* YInO3 in Pnma: HSE06 theoretical E$_{g}$^dir 4.296 eV
* CdIn2SiN4 in I-42m: GW (G0W0@HSE06) theoretical E$_{g}$^dir 2.247 eV
* ordered Sc$_{0.25}$Al$_{0.75}$N in #38, at 2 gigapascals: LDA theoretical E$_{g}$^dir 3.112 eV
* Au$_{2}$CsPSe$_{4}$ in #23, at 1.5 gigapascals: GW (G0W0@r²SCAN) theoretical E$_{g}$^dir 2.438 eV
* rubidium niobate (RbNbO$_{3}$) in #160, in the KNbO$_{3}$ lattice: HSE06 theoretical E$_{g}$^dir 4.429 eV
* AlAu$_{2}$GaSe$_{4}$ in #121: HSE06 theoretical E$_{g}$^dir 0.391 eV
* In2Al2SbAs3 in P-4m2, -1.5% uniaxial strain along [001]: SCAN0 theoretical E$_{g}$^dir 1.964 eV
* InK$_{5}$O$_{4}$ in #10: M06-2X theoretical E$_{g}$^dir 2.686 eV
* NaGeO6I in P312, -2% biaxial strain in the (0001) plane: HSE06 theoretical E$_{g}$^dir 5.287 eV, elastic strain energy 11.19 meV atom⁻¹, mean in-plane stress σ$_{∥}$ (positive = tensile) -7.248 GPa
* AsB$_{4}$PSb$_{2}$ in #25, at 2 gigapascals: rSCAN theoretical E$_{g}$^dir 0.372 eV
* SSe$_{3}$SnZr in #156: BEEF-vdW theoretical E$_{g}$^dir 0.972 eV
* indium(II) sulfide (InS) in #160, biaxially strained by -2.4% in the (0001) plane: HSEsol theoretical E$_{g}$^dir 2.039 eV; vs expt.: unstrained InS (orthorhombic, Pnnm): smallest direct gap = 2.58 eV (single crystal, 10 K, optical absorption)
* ordered Mg$_{0.5}$Hg$_{0.5}$O in #59: HSE06 theoretical E$_{g}$^dir 0.932 eV
* zinc tin diarsenide (ZnSnAs$_{2}$) in #115: HSE12s theoretical E$_{g}$^dir 0.521 eV, energy relative to the I-42d phase 5.90 meV atom⁻¹; vs expt.: ZnSnAs2 (I-42d): band gap = 0.7 eV (polycrystal, thermal gap from Arrhenius slope of high-temperature conductivity)
* Br$_{3}$ClP$_{4}$Se$_{4}$ in #8: r²SCAN+rVV10 theoretical E$_{g}$^dir 0.866 eV
* BiSb3O8 in C2, +3% biaxial strain in the (001) plane: B3LYP theoretical E$_{g}$^dir 3.999 eV
* CaN$_{4}$Si$_{2}$Zn in #82: vdW-DF theoretical E$_{g}$^dir 3.280 eV
* Ga$_{3}$InSeTe$_{3}$ in #156, biaxially strained by +1.5% in the (0001) plane, cell otherwise fixed: LDA (remark: doubtful: the gap is so narrow that the bands may be crossed or inverted) theoretical E$_{g}$^dir 0.146 eV
* BaSrCaSeO6 in F-43m: DD-r²SCANH theoretical E$_{g}$^dir 5.741 eV
* As$_{4}$Ga$_{4}$HgTe in #160: HISS theoretical E$_{g}$^dir 0.429 eV, hole conductivity effective mass (directional harmonic mean) 0.186 m_0
* GeSeSnTe in #160: HSE06 theoretical E$_{g}$^dir 0.728 eV
* As$_{2}$BaCdSr in #36, biaxially strained by -3% in the (001) plane: HSE06 theoretical E$_{g}$^dir 1.170 eV, elastic strain energy 15.79 meV atom⁻¹, mean in-plane stress σ$_{∥}$ (positive = tensile) -2.827 GPa
* AsS2 in C2/m, on the lattice of SbS2: HSE06+D3(BJ) theoretical E$_{g}$^dir 2.004 eV
* Cd$_{4}$S$_{5}$Te$_{2}$Zn$_{3}$ in #160, at 4.5 gigapascals: HSE06 theoretical E$_{g}$^dir 0.429 eV